Ba1 Mn1 S4 Sn1 (Fdd2) by r2SCAN+rVV10 => bulk elastic modulus 37 GPa
F5 Sb1 Sr1 (Pbcm) by DFT (r2SCAN) => bulk elastic modulus 44 GPa
TiNbC2 (R-3m) by DFT (r2SCAN) => bulk elastic modulus 287 GPa
MoSi2-type FeAl2 (I4/mmm), spin-paired calculation by DFT (r2SCAN) => bulk elastic modulus 164 GPa
Ca10(PO4)6Se (P-3) by DFT (r2SCAN) => bulk elastic modulus 89 GPa
KNiTiS3 (P21/m) by DFT (r2SCAN) => bulk elastic modulus 45 GPa
Sc5 Te3 (P63/mcm) by DFT (r2SCAN) => bulk elastic modulus 74 GPa
Li1 Na1 O6 V2 (C2/c) by DFT (r2SCAN) => bulk elastic modulus 39 GPa
Sr3AsP2 (P-62m) by r2SCAN+rVV10 => bulk elastic modulus 48 GPa
H3 Li1 Mg1 (R3c) by r2SCAN+rVV10 => bulk elastic modulus 42 GPa
B2 Co1 Nb2 (Immm) by DFT (r2SCAN) => bulk elastic modulus 260 GPa
H2 Mg4 O5 (P-3m1) by r2SCAN+rVV10 => bulk elastic modulus 104 GPa
Fe1 Ga2 Mn1 (Pmmm) by DFT (r2SCAN) => bulk elastic modulus 121 GPa
Ir1 Rb1 S2 (R-3m) by DFT (r2SCAN) => bulk elastic modulus 78 GPa
Fe13Co3 (P4/mmm) by DFT (r2SCAN) => bulk elastic modulus 192 GPa
Se4 Te1 Zn5 (R3m) by r2SCAN+rVV10 => bulk elastic modulus 64 GPa
zinc iodate (Zn(IO3)2) (P21) by r2SCAN+U+rVV10 => bulk elastic modulus 44 GPa; vs lab value: bulk modulus = 21.6 GPa (powder, high-pressure X-ray diffraction)
Ca1 O12 Si4 Sr3 (C2) by DFT (r2SCAN) => bulk elastic modulus 93 GPa
As1 Cr1 Ti1 (P-62m) by DFT (r2SCAN) => bulk elastic modulus 118 GPa
Cs1 F6 In1 Ni1 (Imma) by r2SCAN+U => bulk elastic modulus 49 GPa
Al4 O9 V2 (P-3c1) by r2SCAN+U => bulk elastic modulus 245 GPa
Ca2 F2 O2 (Cmce) by DFT (r2SCAN) => bulk elastic modulus 99 GPa
Co1 Ga1 Zn1 (P4/nmm) by DFT (r2SCAN) => bulk elastic modulus 136 GPa
barium arsenate (Ba3(AsO4)2) (R-3m) by r2SCAN+rVV10 => bulk elastic modulus 84 GPa